Within revPBE, Au (#225) is found to have an atomic volume of 18.3 Å3/atom. Experiment gives it a volume of 16.88 Å³/atom (293 K, diffraction). Al2PAs (#156) (+1.5% uniaxial strain along [11-20]) was studied in GFN1-xTB (tight binding), where its atomic volume equals 21.6 Å3/atom. Within DFT (PBE), AlSc3B2N6 (#8) is found to have an atomic volume of 12.7 Å3/atom. Within r2SCAN meta-GGA, Pt2LaSi2 (#129) is found to have an atomic volume of 18.3 Å3/atom. Zn2CdS2Te (#156) (+1% biaxial strain in the (11-20) plane) was studied in DFT (PBEsol), where its atomic volume equals 24.0 Å3/atom. CdHgSeTe (#25) was studied in Stillinger-Weber (force field), where its atomic volume equals 30.8 Å3/atom. ScB3N4 (#44) was studied in PBE+D3(BJ), where its atomic volume equals 10.4 Å3/atom. Within DFT (PBEsol), Ti2SrBaO6 (#123) (-1.5% biaxial strain in the (110) plane) is found to have an atomic volume of 12.0 Å3/atom. PbZrSrBaO6 (#216) was studied in LAK, where its atomic volume equals 15.4 Å3/atom. Within Stillinger-Weber (force field), Cd4HgSe5 (I-4m2) is found to have an atomic volume of 27.8 Å3/atom. Within DFT (PBE), TlScTi2S6 (Pmm2) is found to have an atomic volume of 22.4 Å3/atom. Within EAM (force field), hcp Fe (-1.5% uniaxial strain along [11-20]) is found to have an atomic volume of 12.3 Å3/atom. In the lab, unstrained Fe (Im-3m) shows a volume of 11.78 Å³/atom (298 K, diffraction). Within DFT (PBE), V2HgP4O14 (#2) (-2% biaxial strain in the (010) plane) (remark: doubtful) is found to have an atomic volume of 12.6 Å3/atom. Measurements on unstrained V2HgP4O14 (P-1) find a volume of 12.29 Å³/atom (diffraction). Within DFT (PBEsol), Mn6RuPtN2 (P4/mmm) (remark: doubtful) is found to have an atomic volume of 11.0 Å3/atom. Sc2CS (#156) (-0.75% biaxial strain in the (0001) plane) was studied in DFT (PBE), where its atomic volume equals 19.9 Å3/atom. Mo3W (#12) (R-3m order) was studied in DFT (PBEsol), where its atomic volume equals 15.4 Å3/atom. Sc2AlN3 (#12) was studied in r2SCAN meta-GGA, where its atomic volume equals 10.4 Å3/atom. Ni3PdSi2 (#164) (at 3 GPa) was studied in MACE-MPA-0 (machine-learned potential), where its atomic volume equals 11.6 Å3/atom. Ga3InSb4 (#38) was studied in PET-OMat-S (machine-learned potential), where its atomic volume equals 31.7 Å3/atom. Pb2BaSrS6 (#121) (at 1 GPa) was studied in DFT-LDA, where its atomic volume equals 26.8 Å3/atom. H4NF-I was studied in DFT (PBE), where its atomic volume equals 10.3 Å3/atom. In experiments on it, the volume is 10.17 Å³/atom (diffraction). PbZrO3 (P4mm) was studied in r2SCAN meta-GGA, where its atomic volume equals 14.6 Å3/atom. Experimentally, PbZrO3 (Pbam) has a volume of 14.27 Å³/atom (100 K, diffraction). zinc-blende ZnSe (F-43m) was studied in DFT (PBEsol), where its atomic volume equals 22.3 Å3/atom. Experimentally, ZnSe (F-43m) has a volume of 22.76 Å³/atom (diffraction). Within DFT (PBEsol), Mn3SnN (Pm-3m) is found to have an atomic volume of 11.1 Å3/atom. Within DFT (PBE), Zn2SSe (#160) is found to have an atomic volume of 22.3 Å3/atom. Within MACE-MPA-0+D3(BJ) (machine-learned potential), Zn3Hg3S5Se (#156) (+2% biaxial strain in the (0001) plane) is found to have an atomic volume of 23.6 Å3/atom. Al2TeO6 (P42/mnm) was studied in MACE-MPA-0 (machine-learned potential), where its atomic volume equals 9.9 Å3/atom. NbTa (#65) was studied in MACE-MPA-0 (machine-learned potential), where its atomic volume equals 18.3 Å3/atom. Within DFT (PBEsol), ZnCdSeTe (#160) (+1.5% uniaxial strain along [1-100]) is found to have an atomic volume of 28.2 Å3/atom. ZnB4Sn (#47) (at 4 GPa) was studied in DFT (PBEsol), where its atomic volume equals 10.1 Å3/atom. zinc-blende AlN was studied in PET-MAD-S 1.6+D3(BJ) (machine-learned potential), where its atomic volume equals 10.3 Å3/atom. In the lab, AlN (P63mc) shows a volume of 10.43 Å³/atom (diffraction). ZrAlPbLaO6 (#216) was studied in DFT (PBE), where its atomic volume equals 12.7 Å3/atom.